Simulation summary

Task: estimate the r2SCAN result for monoclinic Al₆As₄GaSb₃ (space group C2/m, no. 12) (remark: without LO-TO splitting).
Answer: highest phonon wavenumber at q = 0 (without LO–TO splitting) 278 cm-1

Q: What does r2SCAN give for monoclinic GeLi₂PbS₃Se (space group Cm, no. 8) (biaxially strained by -1% in the (010) plane) (remark: without LO-TO splitting)?
A: The highest phonon wavenumber at q = 0 (without LO–TO splitting) is 390 cm-1.

Q: What does HSE06 give for tetragonal intermetallic TaMoGa (space group I4mm, no. 107) (remark: without LO-TO splitting)?
A: The highest phonon wavenumber at q = 0 (without LO–TO splitting) is 231 cm-1.

Q: What does r2SCAN give for tetragonal intermetallic VNb₂Rh₃ (space group P4/mmm, no. 123) (at the lattice parameters of TaNb₂Rh₃) (remark: without LO-TO splitting)?
A: The highest phonon wavenumber at q = 0 (without LO–TO splitting) is 230 cm-1.

Task: estimate the r2SCAN result for cubic ordered ZrGe₀.₂₅Sn₀.₇₅ (space group P-43m, no. 215) (remark: without LO-TO splitting).
Answer: highest phonon wavenumber at q = 0 (without LO–TO splitting) 214 cm-1

Q: What does PET-MAD-S 1.6 (machine-learned potential) give for tetragonal ordered SrMgSi₀.₅Ge₀.₅ (space group P4mm, no. 99) (remark: without LO-TO splitting)?
A: The highest phonon wavenumber at q = 0 (without LO–TO splitting) is 296 cm-1.

Q: What does MACE-MPA-0 (machine-learned potential) give for rhombohedral Hg₆MgSe₅Te₂ (space group R3m, no. 160) (remark: without LO-TO splitting)?
A: The highest phonon wavenumber at q = 0 (without LO–TO splitting) is 278 cm-1.

Task: estimate the PET-OMat-S+D3(BJ) (machine-learned potential) result for Sb6S3Se2Te4 (space group Cm) (at 4.5 GPa) (remark: without LO-TO splitting).
Answer: highest phonon wavenumber at q = 0 (without LO–TO splitting) 260 cm-1

Q: What does PBEsol give for trigonal intermetallic NiPd₂In₃ (space group P-3m1, no. 164) (at the lattice parameters of Pd₂PtIn₃) (remark: without LO-TO splitting)?
A: The highest phonon wavenumber at q = 0 (without LO–TO splitting) is 148 cm-1.

Q: What does PBEsol give for orthorhombic Ga₂S₂Se (space group Imm2, no. 44) (remark: without LO-TO splitting)?
A: The highest phonon wavenumber at q = 0 (without LO–TO splitting) is 333 cm-1.

Task: estimate the r2SCAN result for pyrochlore Lu₂O₇V₂ (space group Fd-3m, no. 227) (external pressure of 12 GPa) (remark: without LO-TO splitting).
Answer: highest phonon wavenumber at q = 0 (without LO–TO splitting) 778 cm-1

Q: What does PBEsol give for CaFe2Si2 (space group I4/mmm) (+2% uniaxial strain along [100], other dimensions held) (remark: without LO-TO splitting)?
A: The highest phonon wavenumber at q = 0 (without LO–TO splitting) is 413 cm-1.

In experiments on unstrained ZnS (F-43m), the highest zone-centre phonon is 277 cm⁻¹ (Raman scattering at room temperature).
Task: estimate the r2SCAN result for zinc-blende ZnS (+1% uniaxial deformation along [001]) (remark: without LO-TO splitting).
Answer: highest phonon wavenumber at q = 0 (without LO–TO splitting) 273 cm-1

Task: estimate the PET-OMAD-S (machine-learned potential) result for trigonal indium gallium aluminum nitride (In₃GaAl₂N₆) (space group P3m1, no. 156) ((0001) biaxial strain, ε∥ = +2.4%, ε⊥ = 0) (remark: without LO-TO splitting).
Answer: highest phonon wavenumber at q = 0 (without LO–TO splitting) 732 cm-1

Q: What does MACE-MPA-0 (machine-learned potential) give for Ta3CuZn2 (space group P4/mmm) (remark: without LO-TO splitting)?
A: The highest phonon wavenumber at q = 0 (without LO–TO splitting) is 190 cm-1.

Experiment gives Cu3S4Sb (I-42m) a highest zone-centre phonon of 344 cm⁻¹ (film, Raman).
Q: What does PBEsol give for famatinite Cu₃S₄Sb (space group I-42m, no. 121) (remark: without LO-TO splitting)?
A: The highest phonon wavenumber at q = 0 (without LO–TO splitting) is 306 cm-1.

Task: estimate the PBEsol result for Pb3Cd2SeTe4 (space group R-3m) (remark: without LO-TO splitting).
Answer: highest phonon wavenumber at q = 0 (without LO–TO splitting) 135 cm-1

Task: estimate the PET-OMat-S+D3(BJ) (machine-learned potential) result for Ca6SeS5 (space group P-62m) (remark: without LO-TO splitting).
Answer: highest phonon wavenumber at q = 0 (without LO–TO splitting) 307 cm-1

Q: What does SevenNet-0 (machine-learned potential) give for monoclinic Cd₂Mg₂STe₅Zn₂ (space group C2, no. 5) (remark: without LO-TO splitting)?
A: The highest phonon wavenumber at q = 0 (without LO–TO splitting) is 293 cm-1.

Task: estimate the HSE06 result for hexagonal tantalum phosphide (Ta₂P₃) (space group P-6m2, no. 187) (remark: without LO-TO splitting).
Answer: highest phonon wavenumber at q = 0 (without LO–TO splitting) 551 cm-1

Q: What does r2SCAN give for BaPdCuGa (space group R3m) (-1.5% biaxial strain in the (0001) plane) (remark: without LO-TO splitting)?
A: The highest phonon wavenumber at q = 0 (without LO–TO splitting) is 218 cm-1.

Task: estimate the PET-MAD-S 1.6 (machine-learned potential) result for ZrIn2Ga (space group I4/mmm) (at 1.5 GPa) (remark: without LO-TO splitting).
Answer: highest phonon wavenumber at q = 0 (without LO–TO splitting) 197 cm-1

Task: estimate the LDA result for zinc-blende magnesium selenide (remark: without LO-TO splitting).
Answer: highest phonon wavenumber at q = 0 (without LO–TO splitting) 279 cm-1

Task: estimate the PBEsol result for Ba2LaO3F (space group P4/nmm) (remark: without LO-TO splitting).
Answer: highest phonon wavenumber at q = 0 (without LO–TO splitting) 555 cm-1